With LDA (VWN), we obtain for GaAs [P6₃/mmc] a density of states within about 0.2 eV of the Fermi level of 0.439 states/eV per atom and a mean Fermi velocity of 8.393 10⁵ m/s.

Calculations on LiAgAl2Se4 [I-42m] with BLYP yield a mean electron mass of 0.20 m_e.

With MACE-MPA-0 (machine-learned potential), we obtain for Hf5Mn4Cu [P4/mmm] an energy of formation of -0.19 eV/atom.

Calculations on PbCd2SnSe4 [Pmmm] with HSE12s yield a density of states within about 0.2 eV of the Fermi level of 0.118 states/eV per atom.

With HSE06+D3(BJ), we obtain for Bi₂AsSe₂ [C2/m] (at p = 4 GPa) a computed band gap of 0.17 eV.

With HSE06, we obtain for Cs₂RuCl₂Br₄ [I4/mmm] a largest spin moment on one atom of 1.679 μB.

With PBEsol, we obtain for PrAgAl₃ [I4mm] (under biaxial strain of +1.5% in the (100) plane) (remark: doubtful) a lattice constant c of 11.23 Å, a longest distance from Pr to its first shell of neighbours of 3.686 Å and a strain normal to the (100) plane of -1.286 %.

Calculations on Ca₂MgNi₄Al₃ [P-4m2] (uniaxial strain ε = +0.8% along [001]) with PET-OMAD-S (machine-learned potential) yield an energy relative to the unstrained cell of 0.136 meV/atom and a uniaxial stress, positive in tension of 0.321 GPa.

With r²SCAN, we obtain for cubic Laves phase ScNi₂ (remark: without LO-TO splitting) a top optical phonon of 330 cm-1.

With HSE12, we obtain for IrPt₅ [C2/m] (at p = 4 GPa) a volume of 14.7 Å³/atom.

Calculations on 1T-NbTe₂ (uniaxial strain ε = -0.8% along [11-20]) with TASK yield a density of states within about 0.2 eV of the Fermi level of 0.580 states/eV per atom and a mean Fermi velocity of 4.891 10⁵ m/s.

Calculations on FeCoNi₃ [R3m] with MEAM (force field) yield a lowest optical phonon at the zone centre (negative if imaginary) of 84.14 cm⁻¹.

With PET-OMAD-S (machine-learned potential), we obtain for Ta5In3 [Cmmm] a shear modulus (Hill average) of 64.10 GPa, a Young's modulus (Hill average) of 169.5 GPa, a Poisson's ratio (Hill average) of 0.323, a longitudinal speed of sound in a polycrystal of 4.187 km/s, a transverse speed of sound in a polycrystal of 2.143 km/s and an elastic Debye temperature of 269.9 K.

Calculations on TiRh₄Zn₂Ge [P4/mmm] (under biaxial strain of -2% in the (001) plane) with HSE06 yield a volume of 13.4 Å³/atom.

Calculations on CdSiCl₆ [R-3] with HSE06 yield an energy of formation of -1.01 eV/atom.

With HSE06, we obtain for Mn3Sn [P63/mmc] (at 2 GPa) a density of states within about 0.2 eV of the Fermi level of 0.391 states/eV per atom, a spin polarisation near the Fermi level of -29.80 % and a largest spin moment on one atom of 3.548 μB. In the lab, Mn3Sn (P63/mmc) at ambient pressure shows an ordered moment of 3 μB (for Mn, by neutron diffraction).

Calculations on Sr₃RuFe₂O₉ [P-3m1] (+1% equibiaxial strain in (11-20), other strain components zero) with r²SCAN yield a mean distance to the nearest neighbour of 2.107 Å, a shortest distance from Sr to its first shell of neighbours of 2.750 Å and a longest distance from Sr to its first shell of neighbours of 2.800 Å.

Calculations on C₆H₈N₂O₂ [P2₁/c] (under biaxial strain of -1.2% in the (001) plane) with r2SCAN+D3(BJ) yield a mean electron mass of 2.68 m_e.

Calculations on MnAl₂B₂ [P4/mbm] with HSE06 (remark: doubtful; without LO-TO splitting) yield a top optical phonon of 767 cm-1.

Calculations on HfTe₂ [P6₃/mmc] with r2SCAN-L (remark: doubtful: it includes the strain energy of another functional's geometry) yield an energy of formation of -0.81 eV/atom.

Calculations on BeMnTe₂ [I-42d] with MACE-MPA-0 (machine-learned potential) (remark: not the ground state) yield a volume of 27.6 Å³/atom.

With PBEsol+U, we obtain for MgSn [Pm-3m] a volume of 23.6 Å³/atom.

With r²SCAN, we obtain for CoFeAl [I4mm] a computed band gap of 0.00 eV.

With r²SCAN, we obtain for RuAuF₆ [P-31c] an energy of formation of -1.60 eV/atom.

With r²SCAN, we obtain for Ag8In2SnPbSb4 [Cmmm] an energy of formation of 0.17 eV/atom.

With r²SCAN, we obtain for Hf₃Co₂Ni₂Si₅ [Pmm2] (at p = 12 GPa) a volume of 14.2 Å³/atom.

Calculations on ZrTi₂VC₄ [C2/m] (-3.6% equibiaxial strain in (001), other strain components zero) with AM05 (remark: doubtful: the average over energy may be far from the value at the Fermi level itself, and can even change the other way) yield a density of states within about 0.2 eV of the Fermi level of 0.280 states/eV per atom.

With PBEsol, we obtain for InAl₃SbAs₃ [P3m1] (under biaxial strain of -2% in the (0001) plane) a computed smallest direct gap of 0.423 eV.

With r²SCAN, we obtain for Ir3Co4 [R3m] (+2% uniaxial strain along [1-100]) a net moment of 1.17 μB/atom.

Calculations on Nb₅AlC₂ [P-6m2] with vdW-DF2 yield a volume of 15.8 Å³/atom.

Calculations on Ba₂Lu₂O₅ [Ima2] (under biaxial strain of +1.5% in the (100) plane) with r²SCAN yield a mean electron mass of 0.51 m_e.

Calculations on Sr₂CrTaO₆ [Fm-3m] (opposite spins on successive (111) layers) with HLE17 yield a net moment of 0.00 μB/atom.